Calculations on cesium beryllium borate fluoride (CsBe$_2$(BO$_3$)F$_2$) [R32, #155] with r²SCANh yield a calculated E$_g$^dir of 7.57 eV, a calculated SOC-corrected band gap of 7.55 eV, a volumetric mass density of 3.37 g cm⁻³ and an E$_{hull}$ (compound itself excluded from the hull) of -28 meV atom⁻¹. Measurements on CsBe2(BO3)F2 (R32) find an optical gap of 8.23 eV (UV absorption edge).